{"compound": "FePd3Ag", "space_group": "C2/m, monoclinic", "method": "DFT (PBEsol)", "remark": "doubtful: the cells may differ in a second way, such as a distortion that only some of them made, so their differences needn't come from the stated change", "density [g/cm³]": 11.10, "mean distance to the nearest neighbour [Å]": 2.630, "lattice constant a [Å]": 10.27, "lattice constant b [Å]": 2.753, "lattice constant c [Å]": 10.23, "β of the conventional cell [°]": 92.88}
{"compound": "Zr2I4BrCl", "space_group": "Pm, monoclinic", "method": "HSE06+D3", "density [g/cm³]": 4.339, "mean distance to the nearest neighbour [Å]": 2.737, "mean distance from Cl to its 2 nearest neighbours [Å]": 2.525, "mean distance from Br to its 2 nearest neighbours [Å]": 2.668}
{"compound": "WAlO4", "space_group": "P21/c, monoclinic", "system": "(010) slab, film thickness 9.0 Å", "method": "hybrid DFT (HSE06)", "remark": "doubtful: it includes the strain energy of another functional's geometry", "surface energy [J/m²]": 0.92}
{"compound": "ZrCuGa", "space_group": "F-43m, cubic", "system": "substitutional Sc impurity at the Zr site, 1 of 8 replaced", "method": "hybrid DFT (HSE06)", "density of states within about 0.4 eV of the Fermi level [states/eV per atom]": 0.388}
{"compound": "Ti4MoIr5", "space_group": "P4/mmm, tetragonal", "system": "(101) slab, film thickness 8.5 Å", "method": "hybrid DFT (HSE06)", "density of states within about 0.2 eV of the Fermi level [states/eV per atom]": 0.459}
{"compound": "NaC", "space_group": "Immm, orthorhombic", "method": "DFT (PBEsol)", "volume [Å³ per atom]": 17.5, "measured": "volume = 18.05 Å³/atom (diffraction)"}
{"compound": "CoGa2", "space_group": "I4/mmm, tetragonal", "system": "(100) slab, film thickness 5.9 Å", "method": "WC", "computed band gap [eV]": 0.00}
{"compound": "Ga7Te10", "space_group": "R32, rhombohedral", "system": "substitutional Cu impurity at the Ga site (site 2 of 3), 1 of 14 replaced", "method": "rev-vdW-DF2", "computed widest gap near the Fermi level [eV]": 0.925, "computed gap between filled and empty levels [eV]": 0.925}
{"compound": "ordered Hf1.5Zr0.5Mn", "space_group": "P4/mmm, tetragonal", "system": "neutral Hf vacancy defect (4-fold site), relative to the pure elements, supercell of 24 atoms", "method": "MACE-MPA-0 (machine-learned potential)", "formation energy [eV]": 3.02}
{"compound": "La2Ni3IrSn4", "space_group": "P-4m2, tetragonal", "system": "neutral Sn vacancy defect (site 1 of 3), relative to the pure elements, supercell of 30 atoms", "method": "r2SCAN+rVV10+SOC", "remark": "doubtful: it includes the strain energy of another functional's geometry", "formation energy [eV]": 2.67}
{"compound": "Y3IrAg2", "space_group": "P-3m1, trigonal", "system": "(10-10) slab, film thickness 12.8 Å", "method": "DFT (PBEsol)", "surface energy [J/m²]": 1.20}
{"compound": "MgZn5S5Se", "space_group": "P3m1, trigonal", "system": "neutral Zn-on-Mg antisite, relative to the pure elements, supercell of 48 atoms", "method": "PET-OMat-S (machine-learned potential)", "formation energy [eV]": 1.17}